Computed values

27R-SiC in R3m by LDA (remark: doubtful: it includes the strain energy of another functional's geometry) => ΔE_f -0.28 eV per atom [experiment: SiC (3C, F-43m): formation enthalpy = -62.7 kJ/mol (298 K)]
SnSTe, two-dimensional crystal by PBE => mean nearest-neighbour distance 2.748 Å, thickness between the outermost atoms 3.322 Å, lattice parameter a 3.881 Å, Sn-site bond length averaged over the 3 nearest neighbours 2.654 Å
PbNi2O3 in Cmmm, #65, pressure: 4 GPa by r²SCAN => average DOS within approximately ±0.2 eV of the Fermi level 0.396 states/eV per atom, spin polarization P close to the Fermi level -34.92 %, highest spin magnetic moment among all atomic sites 0.566 μ_B
thiospinel zinc thiochromite by HSEsol => calculated VBM–CBM gap 1.58 eV
cadmium diphosphide in I4122, #98 by PET-MAD-S 1.6 (machine-learned potential) => mean atomic volume 22.6 Å3/atom [experiment: CdP2 (Pna21): volume = 23.07 Å³/atom (diffraction)]
berndtite (stannic sulfide) in P-3m1, #164 by PBE+D3(BJ) => mean atomic volume 22.6 Å3/atom
MgZn5S3Se3 in P3m1 by HSE06@PBE => calculated E_g (direct) 2.642 eV
bcc elemental iron in Im-3m, #229, +3% biaxial strain parallel to (111) by PBEsol => average DOS within approximately ±0.2 eV of the Fermi level 0.930 states/eV per atom, ⟨v_F⟩ 4.038 10⁵ m/s, spin polarization P close to the Fermi level 42.41 %, highest spin magnetic moment among all atomic sites 2.187 μ_B, mean in-plane normal stress in the tension-positive convention 11.08 GPa [experiment: unstrained Fe (α, Im-3m): ordered moment = 2.175 μB (for Fe, 300 K, spin moment)]
PbAg4Sb2 in R-3m, #166 by PET-MAD-S 1.6 (machine-learned potential) => single-crystal elastic constant C11 103.4 GPa, single-crystal elastic constant C12 54.91 GPa, single-crystal elastic constant C13 47.14 GPa, single-crystal elastic constant C33 73.94 GPa, single-crystal elastic constant C44 12.62 GPa
Al4PSb2As in Pm, #6 by MACE-MPA-0 (machine-learned potential) => bulk elastic modulus 66 GPa
NbMoS2Se2 in P-6m2, #187, +1.5% biaxial strain parallel to (0001) by PBE+D3(BJ) => lattice parameter a 3.342 Å, c-axis length 12.14 Å, ρ_calc 5.811 g/cm3, mean nearest-neighbour distance 2.506 Å, minimum first-shell distance around S 2.474 Å, maximum distance from S to its first-shell neighbors 2.474 Å
Ga2PAs in P-4m2, #115, lattice fixed to that of In2PAs by RPBE => minimum optical phonon frequency ω_min at the Γ point (imaginary modes negative) 83.18 1/cm
Fe3Co5 in Amm2, #38, -1.2% biaxial strain parallel to (001) by PBEsol => maximum distance from Fe to its first-shell neighbors 2.516 Å, ε_⊥ (normal to the (001) plane) 1.427 %
TlInAsBr in Fmmm, #69 by PET-OMat-S (machine-learned potential) (remark: without LO-TO splitting) => highest Γ-point phonon frequency 205 1/cm
HfReS2Se2 in P-6m2, #187, +2.4% biaxial strain parallel to (0001) by PBE+D3(BJ) => calculated VBM–CBM gap 0.00 eV
calcium selenogallate in I-4, #82 by PW91 => hole effective mass (harmonic mean over directions) 1.916 mₑ, shear modulus (VRH average) 13.08 GPa, isotropic Young's modulus in the Voigt–Reuss–Hill (VRH) scheme 33.78 GPa, single-crystal elastic constant C11 64.41 GPa, single-crystal elastic constant C12 18.46 GPa